DFT results

Task: estimate the HSE06 result for ZrRh3 intermetallic in Pm-3m, no. 221 (same cell size and shape as TiRh3).
Answer: calculated Eg 0.0 eV

Task: estimate the HSE06 result for the niobium zinc carbide Nb2ZnC in P63/mmc, no. 194.
Answer: calculated Eg 0.0 eV

Task: estimate the r2SCAN result for Al2B3As3Sb2 in Imm2 (at 16 GPa).
Answer: calculated Eg 0.0 eV

Q: What does RS-DDH give for ordered GaTe0.25Se0.25S0.5 in R3m, no. 160?
A: The calculated Eg is 1.3 eV.

Q: What does LDA give for Sr2PdGa3 intermetallic in P-6m2, no. 187?
A: The calculated Eg is 0.0 eV.

Task: estimate the rVV10 result for beta-InSe in P63/mmc (-0.5% uniaxial strain along [11-20]).
Answer: calculated Eg 0.0 eV
As measured, InSe (P63/mmc) has a band gap of 1.34 eV (as the energy of the lowest free exciton, at 17 K, by optical absorption, on a single crystal).

Task: estimate the TPSSh result for TiSiC2 in P-4m2, no. 115 (5 GPa).
Answer: calculated Eg 1.2 eV

Q: What does HSE06 give for Y2AgGa intermetallic in P4/mmm, no. 123?
A: The calculated Eg is 0.0 eV.

Task: estimate the DD-r2SCANH result for fluorite cadmium fluoride (-0.75% axial strain in the [111] direction).
Answer: calculated Eg 7.4 eV
Experiment gives unstrained CdF2 (cubic fluorite, Fm-3m) a band gap of 8.0 eV.

Q: What does r2SCANh give for the magnesium hafnium nitride MgHfN2 in R-3m, no. 166 (same cell size and shape as MgTiN2)?
A: The calculated Eg is 1.7 eV.

Q: What does LDA give for the zirconium molybdenum nitride ZrMoN in P4/nmm, no. 129 (-1% axial strain in the [110] direction)?
A: The calculated Eg is 0.0 eV.

Q: What does HSE06 give for the francium gallium telluride FrGaTe2 in P63/mmc, no. 194?
A: The calculated Eg is 0.5 eV.

Q: What does DD-r2SCANH give for In2AlGaP2Sb2 in Cm?
A: The calculated Eg is 1.1 eV.

Q: What does HSE06 give for ordered Zn0.25Hg0.75Se0.5Te0.5 in Cmm2, no. 35 (same cell size and shape as CdHg3Se2Te2)?
A: The calculated Eg is 0.2 eV.

Task: estimate the HSE06 result for the sodium copper selenide NaCuSe in P63/mmc, no. 194.
Answer: calculated Eg 1.1 eV

Q: What does mBEEF give for the yttrium nickel zinc silicide YNiZnSi2 in I-4m2, no. 119?
A: The calculated Eg is 0.0 eV.